Compound	Symmetry	System	Theory	Remark	Result	expt.
SnF2 (tin fluoride)	P4_12_12	+1% biaxial strain in the (110) plane	rev-vdW-DF2	-	computed lowest direct band-gap energy E_dir 3.817 eV	-
TiBr4	C2/c	+2.4% biaxial strain in the (001) plane	PET-MAD-S 1.6+D3(BJ) (machine-learned potential)	-	mean atomic volume 30.8 Å3/atom	unstrained TiBr4 (Pa-3): volume = 35.67 Å³/atom (diffraction)
intermetallic SrCa6Cd	P4/mmm	+1.6% biaxial strain in the (001) plane, other dimensions held	PET-OMat-S (machine-learned potential)	doubtful: it relaxed to a cell whose proportions differ from the given one's by over 8%	E(ε) − E(0) 2.228 meV atom⁻¹; direction-averaged in-plane stress σ_ip (positive for tension) 0.554 GPa	-
MoSSe	P-6m2	-	r²SCAN+rVV10	doubtful: it includes the strain energy of another functional's geometry	E_f -0.88 eV/atom	-
Mn2FeNbO6 (manganese iron niobium oxide)	R3	-	r2SCAN meta-GGA	-	computed k-mesh bandgap (can be wider than the actual bandgap, values under 0.1 eV given as 0) 0.96 eV	-
ordered Ba0.5Sr0.5TiO3	Fm-3m	+4.5% biaxial strain in the (001) plane	PET-OMat-S (machine-learned potential)	-	mean atomic volume 13.5 Å3/atom	-
AlB2N3	Fmm2	-	HSE06@PBE	-	computed energy band gap 4.13 eV	-
Ca2SnPCl3	P4/mmm	-	r2SCAN meta-GGA	-	density 2.952 g/cm³; mean distance to the closest neighbouring atom 2.846 Å; a-axis lattice constant 5.771 Å; c-axis lattice parameter 5.679 Å; ⟨d_NN⟩ (Cl site, 4-fold coordination) 2.870 Å	-